SnS2 (P-3m1): calculated and measured properties

Density: calculated: HSE06 3.81 g/cm³ | expt.: 4.5 g/cm³ (berndtite, synthetic); 4.46 g/cm³ (berndtite (beta)); 4.6 g/cm³; 4.47 g/cm³
Formation energy: calculated: HSE06 -0.435 eV/atom; PBE -0.385 eV/atom | expt.: -153.6 kJ/mol, or -0.5307 eV/atom (formation enthalpy, hexagonal, 298.15 K); -40 kcal/mol, or -0.578 eV/atom (formation enthalpy, berndtite); -167.4 kJ/mol, or -0.5783 eV/atom (formation enthalpy, 298 K)
Direct gap: calculated: HSE06 2.78 eV | expt.: 2.88 eV (smallest direct gap, optical measurement)
Band gap: calculated: HSE06 2.50 eV | expt.: 2.22 eV (CdI2 type, single crystal, 300 K, indirect, allowed transitions, optical absorption); 2.3 eV (hexagonal); 2.1 eV (n-type); 2.48 eV (2H polytype, hexagonal layered, single crystal, 0 K, FTIR optical absorption)